Simulation summary

Compound	Symmetry	System	Method	Remark	Result	experiment
SnIn2S	Pmn21	-	PET-OMAD-S (machine-learned potential)	-	ΔH_f -0.17 eV/atom	-
PbSi3	Pmmn	-	SCAN+rVV10	-	DOS within ~0.2 eV of E_F 0.020 states/eV per atom	-
CuSb2Se6	C2/m	-	MACE-MPA-0 (machine-learned potential)	doubtful: it includes the strain energy of another functional's geometry	ΔH_f -0.06 eV/atom	-
Rh8HfCd3	P3m1	-	AM05	-	DOS within ~0.4 eV of E_F 0.765 states/eV per atom	-
PbZn5Se4Te2	P3m1	-	LDA+U	-	calculated band gap E_g 0.00 eV	-
In13C2	R-3m	-	r2SCAN	-	ΔH_f 0.32 eV/atom	-
ordered Sn0.5Si2.5N4	F-43m	-	SevenNet-0+D3(BJ) (machine-learned potential)	-	isotropic shear modulus μ (Hill approximation) 145.3 GPa; Young's modulus E in the Hill approximation 376.5 GPa; second-order elastic constant C11 404.3 GPa; second-order elastic constant C12 258.8 GPa; second-order elastic constant C44 230.2 GPa; Voigt-Reuss-Hill Poisson ratio ν_VRH 0.296	-
ULi4Rb2O6	P-3m1	-	HSE06	-	volume per atom 14.0 A^3/atom	-
In4Au5AgSb4	P-1	under 3 GPa pressure	r2SCAN	-	a 6.766 Å; length of lattice vector b 6.793 Å; length of lattice vector c 8.128 Å; crystal density 10.41 g/cm³; mean distance to the closest neighbouring atom 2.720 Å; minimum distance from In to its nearest neighbors 2.737 Å	-
ordered Hf0.5Ti1.5SiC3	P3m1	uniaxial strain ε = +1.6% along [11-20]	PBEsol	-	volume per atom 12.6 A^3/atom	-
Na2SrBe2F8	R-3m	-	SG4	-	calculated band gap E_g 7.08 eV	-
Zn3SiO2F6	P-3m1	-	LDA	doubtful	reciprocal of the direction-averaged inverse hole effective mass 4.211 m₀	-
VCdZnN3	Cm	-	PBEsol	-	reciprocal of the direction-averaged inverse hole effective mass 1.121 m₀; 50th-percentile optical transition energy 4.145 eV	-
SnInMgP	P4mm	-	PBEsol	without LO-TO splitting	top zone-centre optical mode 317 1/cm	-
CsCrTe2	R3m	-1% biaxial strain in the (0001) plane	PBEsol	-	a 4.085 Å; length of lattice vector c 25.46 Å; crystal density 5.960 g/cm³; mean distance to the closest neighbouring atom 2.974 Å; minimum distance from Te to its nearest neighbors 2.737 Å; longest Te bond length in the first coordination shell 2.745 Å	-
C18H8N4O2	C2/m	uniaxial strain ε = -2% along [100]	r2SCAN+D3(BJ)	-	a 10.13 Å; length of lattice vector b 15.95 Å; length of lattice vector c 3.782 Å; crystal density 1.700 g/cm³; mean distance to the closest neighbouring atom 1.201 Å; minimum distance from N to its nearest neighbors 1.311 Å	C18H8N4O2 (C2/m): a = 10.591, b = 16.035, c = 3.802 Å (296 K, X-ray diffraction, on the paper's own axes)
Ga2Al4NiY	R-3m	-	HSE06	-	volume per atom 18.7 A^3/atom	-
Ni2Cu2Al3	I4mm	-1.2% biaxial strain in the (001) plane	PBEsol	-	DOS within ~0.2 eV of E_F 0.333 states/eV per atom; ΔE vs. the undeformed cell 1.131 meV/atom; mean in-plane stress σ_∥ (positive = tensile) -1.267 GPa	-
Pd2NiCo	P-6m2	-	SOGGA	-	DOS within ~0.2 eV of E_F 1.383 states/eV per atom; spin polarisation in the vicinity of the Fermi level -77.35 %; largest local magnetic moment (spin contribution) 1.928 μ_B	-
SrSc2S4	I422	-	DD-r2SCANH	-	calculated min. direct gap 3.365 eV	-
Cu2ZnSiS4	Pmn21	+3% uniaxial strain along [010]	PBEsol	-	reciprocal of the direction-averaged inverse hole effective mass 0.687 m₀; ΔE vs. the undeformed cell 4.649 meV/atom; uniaxial stress (tension positive) 2.902 GPa	-
AlB2-type zirconium diboride	P6/mmm	-	PBEsol	-	volume per atom 10.1 A^3/atom	volume 10.18 Å³/atom (diffraction)
IrCrTe	Cmcm	-	PBEsol+DMFT	-	calculated band gap E_g 0.00 eV	-
ordered Sc0.25In0.25Al0.5N	Cmmm	under 6 GPa pressure	HSE06	-	a 6.088 Å; length of lattice vector b 8.620 Å; length of lattice vector c 3.067 Å; crystal density 5.566 g/cm³; mean distance to the closest neighbouring atom 2.144 Å	-